Computed values

silver(II) oxide (P4_2/mmc), Li dopant on an Ag site, 25% Li by PBE (remark: doubtful: the average over energy may be far from the value at the Fermi level itself, and can even change the other way) => DOS within ~0.4 eV of E_F 0.357 states/eV per atom
beta-silicon carbide(1 1 0) slab, 4.6 Å film, hydrogen-capped by HSE06@PBE => IP 5.88 eV
rock-salt calcium sulfide(1 1 0) slab, 10.0 Å film by HSE03 => theoretical smallest valence-to-conduction band gap at the same k-point 2.766 eV [lab value: bulk CaS (NaCl structure, Fm-3m): smallest direct gap 5.34 eV (2 K, at X)]
CoNi2Si4Ge2 (Imm2) by PBE => theoretical density 5.742 g/cm³, mean nearest-neighbour (NN) spacing 2.354 Å, length of lattice vector a 3.898 Å, b-axis length 11.69 Å, unit-cell edge length c 5.508 Å, mean bond length at the Si site for 4-fold coordination 2.378 Å
RuCoNi(11-20) slab (P3m1), 5.2 Å film by PBE => mean nearest-neighbour (NN) spacing 2.416 Å, distance between the top and bottom atomic planes of the slab 3.686 Å, shortest nearest-neighbor distance 2.375 Å
HfSnO4(0 1 0) slab (P2_1/m), 7.0 Å film by PBEsol => IP 7.22 eV
InAlS3 (R-3), (10-10) surface, 5.5 Å film by LDA => CBM depth below vacuum 4.95 eV
InGaSb2(11-20) slab (P3m1), 6.8 Å film by PBE => IP 4.89 eV
Zr2N2ClBr (R3m), sheet, 2 layers by PBE+D3(BJ) => cleaving energy 0.30 J/m²
InGa3Se3S (P3m1) by r²SCANh+D4 => theoretical widest band gap in the vicinity of the Fermi level 1.478 eV, theoretical gap between the highest occupied and lowest unoccupied levels 1.478 eV
Cd5SSe4(1 0 0) slab (Imm2), 6.5 Å film by r2SCAN => CBM depth below vacuum 3.99 eV
ditantalum nitride(10-10) slab (P-3m1), 13.4 Å film by LDA => vacuum work function 4.25 eV
LiCr3O8 (Pnnm) by r²SCAN+rVV10 (remark: not the ground state) => largest atomic spin magnetic moment 2.300 μ_B
silver gallium oxide (P3m1), neutral missing Ag atom, 36-atom cell, from the pure elements by SevenNet-l3i5 (machine-learned potential) => formation enthalpy 0.56 eV
HfSeTe (P3m1), freestanding sheet, 3 layers by vdW-DF2 => DOS within ~0.2 eV of E_F 0.182 states/eV per atom
scandium aluminate (R3c) by MACE-MPA-0 (machine-learned potential) => cell volume per atom 10.0 Å3/atom [lab value: ScAlO3 (Pnma): volume 9.30 Å³/atom (293 K, diffraction)]
As3P(10-11) slab (R-3m), 16.2 Å film by PBEsol => mean nearest-neighbour (NN) spacing 2.405 Å, distance between the top and bottom atomic planes of the slab 13.30 Å, shortest nearest-neighbor distance 2.380 Å
TiTaAl2 (C2/m), neutral Ta on the Al site (next to 4 Al, 4 Ta and 4 Ti), 36-atom cell by r2SCAN => DOS within ~0.4 eV of E_F 0.568 states/eV per atom
ZrTiN2(11-20) slab (P-6m2), 4.6 Å film by PBE (remark: doubtful: it includes the strain energy of another functional's geometry) => surface energy σ 2.46 J/m²
InGaAlAs3(11-20) slab (P3m1), 6.2 Å film by MACE-MPA-0+D3(BJ) (machine-learned potential) => surface energy σ 0.76 J/m²
L12 MgAg3(1 1 1) slab, 7.1 Å film by LDA (remark: doubtful) => DOS within ~0.2 eV of E_F 0.410 states/eV per atom
In3PAsSb(1 0 0) slab (Imm2), 4.3 Å film by LDA => mean nearest-neighbour (NN) spacing 2.544 Å, distance between the top and bottom atomic planes of the slab 4.262 Å, shortest nearest-neighbor distance 2.452 Å
BaFe2S3 (Cmcm) by PBEsol => E_form -1.07 eV atom⁻¹
AlBN2, freestanding sheet by PBEsol => IP 5.32 eV
GaAl2AsSb2(11-20) slab (P3m1), 8.6 Å film by PET-OMat-S (machine-learned potential) => surface energy σ 0.51 J/m²
pyrite-type copper disulfide, Se dopant on a S site, 1 in 16 by PBE => DOS within ~0.4 eV of E_F 0.497 states/eV per atom
YAl4N5(1 0 0) slab (C2/m), 4.3 Å film by PBEsol => surface energy σ 3.25 J/m²
ScNbS4 (P2/m), freestanding sheet, 2 layers by PBE+D3(BJ) => mean nearest-neighbour (NN) spacing 2.460 Å, thickness between the outermost atoms 8.534 Å, average interlayer spacing 5.610 Å
CoCuO4 (Cmmm), (100) surface, 6.0 Å film by revPBE (remark: doubtful) => vacuum work function 7.18 eV
TlAlPAs(11-20) slab (P3m1), 6.2 Å film by HSE06+D3(BJ) => IP 5.58 eV
Hf3CN2(10-10) slab (P-3m1), 8.4 Å film by PBE => vacuum work function 3.86 eV
HgZnSeTe(11-20) slab (R3m), 6.4 Å film by PBE => CBM depth below vacuum 3.48 eV